With r2SCANh+SOC, we obtain for SnCdO₃ [C2/m, no. 12] a calculated band gap of 2.18 eV. Experiment gives SnCdO3 (perovskite) a band gap of 3.0 eV.
Calculations on AlAsSiSe [P3m1, no. 156] (uniaxial strain ∥ [11-20]: -1%) with HSE06+D3 (remark: without LO-TO splitting) yield a top optical phonon of 508 cm⁻¹.
With DFT (r2SCAN), we obtain for P2Se5 [Fdd2] an energy of formation of -0.03 eV per atom.
Calculations on HgPbSSe [P3m1, no. 156] with DFT (PBEsol) yield a volume of 27.6 Å³ per atom.
Calculations on ordered SiSbTe₂.₅Se₀.₅ [P1, no. 1] with MACE-MPA-0+D3(BJ) (machine-learned potential) yield an energy of formation of -0.13 eV per atom.
With SCAN, we obtain for ordered RbGaSi₀.₅Ge₀.₅ [P-6m2, no. 187] ((0001) in-plane biaxial strain of +3%) a volume of 31.1 Å³ per atom.
With DFT (PBEsol), we obtain for CuCd₂ [P4/mmm, no. 123] a density of states within about 0.2 eV of the Fermi level of 0.223 states/eV per atom, a Drude plasma energy (mean over directions) of 8.377 eV, a Drude plasma energy (in the basal plane) of 8.463 eV, a Drude plasma energy (along c) of 8.202 eV, a resistivity times mean free path, ρλ (mean over directions) of 10.29 10⁻¹⁶ Ω m² and a resistivity times mean free path, ρλ (in the basal plane) of 10.11 10⁻¹⁶ Ω m².
With BEEF-vdW, we obtain for PbAtI [Cm, no. 8] an energy of formation of -0.86 eV per atom.
With vdW-DF3-opt2, we obtain for B₄PAsSb₂ [Amm2, no. 38] ((010) in-plane biaxial strain of -1.5%) an energy relative to the unstrained cell of 6.785 meV/atom and a mean in-plane stress, positive in tension of -4.784 GPa.
Calculations on HfTeH2 [R3m] with vdW-DF-cx (remark: doubtful: the gap is so narrow that the bands may be inverted) yield a mean electron mass of 0.28 electron masses.
With DFT (r2SCAN), we obtain for Sr2Cu2SiGe [P-6m2] a lowest optical phonon at the zone centre (negative if imaginary) of 75.56 cm⁻¹.
With DFT (PBEsol), we obtain for La3GaO [P4/mmm] an energy of formation of -1.36 eV per atom.
With hybrid DFT (HSE06), we obtain for ScYNa₂SeS₃ [Pm, no. 6] a volume of 22.2 Å³ per atom.
Calculations on VSc₃O₆ [R3, no. 146] with DFT (PBEsol) yield a volume of 11.0 Å³ per atom.
Calculations on full-Heusler AlFe₂Ta with DFT (PBEsol) yield a lowest optical phonon at the zone centre (negative if imaginary) of 215.5 cm⁻¹, a mean lattice thermal conductivity at 300 K of 30.63 W/(m K) and a mean lattice thermal conductivity at 300 K with a single isotope of each element of 30.95 W/(m K).
Calculations on PbSnS₄ [P3m1, no. 156] (superlattice period 1 + 1) with r2SCAN+rVV10 yield a calculated band gap of 0.76 eV.
With OFR2, we obtain for Ti₂AgAs₃ [P-4m2, no. 115] an energy of formation of -0.50 eV per atom.
Calculations on ZnCd₅Te₄Se₂ [Cm, no. 8] with DFT-LDA yield a calculated band gap of 0.31 eV.
With DFT-LDA, we obtain for PdCs₂H₆ [Fm-3m, no. 225] a Poisson's ratio (Hill average) of 0.347, a longitudinal speed of sound in a polycrystal of 2.483 km/s, a transverse speed of sound in a polycrystal of 1.201 km/s and an elastic Debye temperature of 152.6 K.
Calculations on rock salt MgSe with DFT (r2SCAN) yield a lattice constant a of 5.472 Å, a density of 4.186 g/cm³, a mean distance to the nearest neighbour of 2.736 Å and a mean distance from Se to its 6 nearest neighbours of 2.736 Å. In the lab, it shows a = 5.451 Å (NaCl type) and a density of 4.21 g/cm³ (rock salt).
Calculations on BaAg2NbS4 [I222] with MACE-MPA-0 (machine-learned potential) (remark: doubtful: it relaxed to a cell whose proportions differ from the given one's by over 8%) yield a volume of 25.2 Å³ per atom.
With hybrid DFT (HSE06), we obtain for Cs2Na3LiSbAs [Pm] a calculated smallest direct gap of 0.927 eV.
With DFT (r2SCAN), we obtain for Zn₃SSe₂ [P3m1, no. 156] a lowest optical phonon at the zone centre (negative if imaginary) of 34.69 cm⁻¹.
Calculations on ordered BeCd₀.₅Zn₀.₅S₂ [P3m1, no. 156] with r2SCAN+D3(BJ)-ATM yield a mean electron mass of 0.34 electron masses.
With DFT (PBEsol), we obtain for BaMgO2 [P3121] an energy relative to the P4/nmm structure of 24.50 meV/atom.
With r2SCAN+SOC, we obtain for V₂HfTaN₄ [Pmm2, no. 25] an energy of formation of -1.32 eV per atom.
With hybrid DFT (HSE06), we obtain for Ge₂CN₄ [Aea2, no. 41] a calculated band gap of 5.08 eV.
With hybrid DFT (HSE06), we obtain for La2CaAl [P4mm] a lowest optical phonon at the zone centre (negative if imaginary) of 64.93 cm⁻¹.
With GLLB-SC, we obtain for AlBP2 [Pmn21] (+2.25% uniaxial strain along [100]) a calculated band gap of 1.15 eV.
With DFT (r2SCAN), we obtain for InIr₂Y₂ [Immm, no. 71] ((100) in-plane biaxial strain of +1.5%) a density of states within about 0.2 eV of the Fermi level of 0.646 states/eV per atom, an energy relative to the unstrained cell of 4.680 meV/atom and a mean in-plane stress, positive in tension of 2.173 GPa.
Calculations on SiC [P4₂/mnm, no. 136] with WC yield a volume of 10.8 Å³ per atom. As measured, SiC (R3m) has a volume of 10.33 Å³/atom (diffraction).
With r2SCAN+SOC, we obtain for Ca4PAsBr2 [P2/m] (remark: doubtful) a mean electron mass of 0.47 electron masses.